Calculated properties

Task: estimate the HSEsol result for the Au-Cu-Al compound Au2CuAl (space group P4/mmm, #123) (using the Pt2CuAl cell parameters).
Answer: density of states within about 0.2 eV of the Fermi level 0.222 states/eV per atom and mean Fermi velocity 13.10 10⁵ m/s

Q: What does DFT-PBEsol give for SSc2Se3Sn (space group Cm, #8)?
A: The bulk modulus is 49 GPa.

Q: What does optB86b-vdW give for AsCa2Sb2 (space group Immm, #71)?
A: The calculated band gap is 0.00 eV.

Task: estimate the GW (G0W0@r2SCAN) result for Mg5SSe4 (space group I4/mmm) (+0.75% biaxial strain in the (001) plane).
Answer: calculated band gap 3.30 eV

Q: What does r2SCAN+D3(BJ) give for the cadmium strontium tungsten oxide Cd2SrWO6 (space group C2/m, #12)?
A: The hole mass (harmonic mean over directions) is 2.176 m_e.

Q: What does DFT-r2SCAN give for Mg6SeO5 (space group P31m)?
A: The mean lattice thermal conductivity at 300 K is 14.57 W/(m K), the lattice thermal conductivity across the c axis at 300 K is 13.06 W/(m K), the lattice thermal conductivity along the c axis at 300 K is 17.60 W/(m K) and the mean lattice thermal conductivity at 300 K with a single isotope of each element is 15.26 W/(m K).

Task: estimate the DFT-r2SCAN result for Y2La2ON3 (space group Pm).
Answer: calculated band gap 0.00 eV

Task: estimate the DFT-r2SCAN result for the barium aluminum bismuth oxide Ba2AlBiO6 (space group Fm-3m, #225).
Answer: formation energy -2.49 eV per atom

Q: What does DFT-HSE06 give for the hafnium niobium aluminum carbide HfNb2AlC4 (space group Pmmm, #47) (remark: doubtful: it includes the strain energy of another functional's geometry)?
A: The formation energy is -0.50 eV per atom.

Q: What does GFN1-xTB (tight binding) give for ordered Si0.5Ge0.5 (space group Pmma, #51) (at 1 GPa)?
A: The volume is 22.8 Å³ per atom.

Q: What does DFT-PBEsol give for Nb2Pt (space group I4/mcm)?
A: The bulk modulus is 228 GPa.

Q: What does r2SCAN+D3(BJ)-ATM give for CrB-type SiY (space group Cmcm, #63) (uniaxial strain ε = -0.8% along [100])?
A: The density of states within about 0.2 eV of the Fermi level is 0.484 states/eV per atom, the mean Fermi velocity is 4.712 10⁵ m/s, the energy relative to the unstrained cell is 0.691 meV/atom and the uniaxial stress, positive in tension is -1.238 GPa.

Task: estimate the DFT-HSE06 result for Zn2TeSe (space group Cm).
Answer: calculated smallest direct gap 2.029 eV
Experimentally, ZnSe0.5Te0.5 (alloy, F-43m) has a band gap of 2.12 eV.

Task: estimate the SevenNet-l3i5 (machine-learned potential) result for La3CoSn (space group Pm-3m).
Answer: shear modulus (Hill average) 11.79 GPa, Young's modulus (Hill average) 32.66 GPa, elastic constant C11 61.86 GPa, elastic constant C12 40.31 GPa, elastic constant C44 12.52 GPa and Poisson's ratio (Hill average) 0.385

Q: What does PET-MAD-S 1.6 (machine-learned potential) give for Ti4Ru (space group I4/m) (remark: without LO-TO splitting)?
A: The highest zone-center phonon frequency is 280 cm⁻¹.

Task: estimate the DFT-HSE06 result for the Al-Zr compound Al3Zr (space group P4/mmm, #123).
Answer: density of states within about 0.2 eV of the Fermi level 0.637 states/eV per atom

Task: estimate the DFT-PBEsol result for ordered Sr0.75Ca0.25Se (space group Pm-3m, #221).
Answer: volume 28.7 Å³ per atom

Q: What does PET-OMAD-S (machine-learned potential) give for the cadmium indium sulfide Cd5In2S8 (space group I-4m2, #119)?
A: The volume is 25.0 Å³ per atom.

Task: estimate the PET-OMAD-S (machine-learned potential) result for Bi4Ir4SSe3 (space group R3, #146).
Answer: lowest optical phonon at the zone centre (negative if imaginary) 73.93 cm⁻¹

Q: What does DFT-HSE06 give for CuGa3Sb2Te2 (space group P-4m2, #115) (using the CuGa3As2Te2 cell parameters)?
A: The calculated smallest direct gap is 1.195 eV.

Q: What does HSE12s give for MgZn2Ge3As6 (space group C2) (remark: doubtful)?
A: The calculated band gap is 0.24 eV.

Q: What does PET-MAD-S 1.6 (machine-learned potential) give for AsF5K2 (space group I4mm, #107)?
A: The shear modulus (Hill average) is 8.04 GPa, the Young's modulus (Hill average) is 21.57 GPa, the elastic constant C11 is 38.33 GPa, the elastic constant C12 is 14.12 GPa, the elastic constant C13 is 16.50 GPa and the elastic constant C33 is 32.98 GPa.

Q: What does DFT-r2SCAN give for rocksalt MgS (remark: without LO-TO splitting)?
A: The highest zone-center phonon frequency is 239 cm⁻¹.
In the lab, it shows a highest zone-centre phonon of 240 cm⁻¹ (infrared spectroscopy).

Task: estimate the WC result for pyrite-type GeN2.
Answer: volume 8.6 Å³ per atom